DFT results

zinc-blende GaN (No. 216), +1.2% (110) biaxial strain by AM05 => computed smallest direct gap 1.613 eV; vs experiment: unstrained GaN (zincblende, F-43m): band gap 3.23 eV (direct, modulated photoreflectance)
P$_2$OS$_2$ (No. 36) by r2SCAN => computed smallest direct gap 1.565 eV
Cs$_2$Ga$_2$As$_2$O (No. 12), [100]–[010] shear strain: +2.25% by LDA => computed smallest direct gap 1.056 eV
Sc2PbSnO6 (R-3) by HSE06 => computed smallest direct gap 4.615 eV
LiNaZnS$_2$ (No. 15) by HSE06 => computed smallest direct gap 3.888 eV; vs experiment: LiNaZnS2 (alloy, P-3m1): band gap 3.41 eV (UV-Vis transmission)
Rb$_2$HgSe (No. 225) by r²SCANh => computed smallest direct gap 2.824 eV
InWN$_3$ (No. 11) by HSE06 => computed smallest direct gap 2.679 eV, hole mass (harmonic mean over directions) 1.382 m_e
Al$_3$Ga$_2$As$_5$ (No. 44) by PBEsol => computed smallest direct gap 1.237 eV
TiGeO$_4$ (No. 88), cell parameters taken from HfGeO$_4$ by HSE06 => computed smallest direct gap 4.020 eV
Ba$_3$HfZrTiO$_9$ (No. 156), (0001) plane strained biaxially by +2%, remaining dimensions unchanged by HSE06 => computed smallest direct gap 4.149 eV, energy relative to the unstrained cell 13.79 meV/atom, mean in-plane stress, positive in tension 7.600 GPa
NaRhSe2 (R3m) by r2SCAN => computed smallest direct gap 1.124 eV
C (No. 227), +1.5% (110) biaxial strain by PBEsol => computed smallest direct gap 5.148 eV; vs experiment: unstrained C (diamond, Fd-3m): smallest direct gap 7.3 eV (Γ25'v to Γ15c)
AgAuAl$_2$O$_4$ (No. 187) by ωB97X => computed smallest direct gap 6.947 eV
LiCdSeI (R3m), on the lattice of LiHgSeI by HSE06 => computed smallest direct gap 2.283 eV
1T-HfS2 (P-3m1) by DSH => computed smallest direct gap 2.873 eV
LaAuS$_2$ (No. 51) by LDA (remark: doubtful: the gap is so narrow that the bands may be crossed or inverted) => computed smallest direct gap 0.553 eV